SrAu₂GeS₂Se₂ (#18), P21212-type order, 54% pairs of dissimilar atoms by HSE12s (remark: doubtful: the cells may differ in a second way, such as a distortion that only some of them made, so their differences needn't come from the stated change) → calculated band gap 2.0 eV
Ta₃Co₅ (#65) by TM → calculated band gap 0.0 eV
Cu2SnS2Te (Imm2) by PBE0 → calculated band gap 1.5 eV
1T-niobium(IV) selenide (#164) by DFT (LDA) → calculated band gap 0.0 eV; vs experiment: NbSe2 (P63/mmc): band gap = 0 eV (a metal, no gap)
BaAl₂V₂O₈ (#147), at the lattice parameters of BaAl₂Zr₂O₈ by revPBE0 → calculated band gap 3.4 eV
YIn₅AlN₇ (#160), (0001) in-plane biaxial strain of -1% by DFT-r2SCAN → calculated band gap 1.2 eV
Ag₃TeSe₄ (#12), C2/m-type order, 42% pairs of dissimilar atoms by mBEEF → calculated band gap 0.0 eV
Cs₂ZnClI₃ (#71) by r2SCAN0 → calculated band gap 3.7 eV
delafossite RhPdO₂, -0.8% uniaxial strain parallel to [0001] by DFT-HSE06 → calculated band gap 0.0 eV; vs experiment: unstrained RhPdO2 (R-3m): band gap = 0 eV (metallic, no gap)
La₂SbO₂ (#139), at the lattice parameters of Y₂SbO₂ by BEEF-vdW → calculated band gap 0.0 eV; vs experiment: La2SbO2 (anti-ThCr2Si2 type tetragonal, I4/mmm): band gap = 0.17 eV (film, optical absorption)
Na₂AlH₅ (#123) by DFT-HSE06 → calculated band gap 2.9 eV
ScGaAlN₃ (#156) by DFT (LDA) → calculated band gap 1.3 eV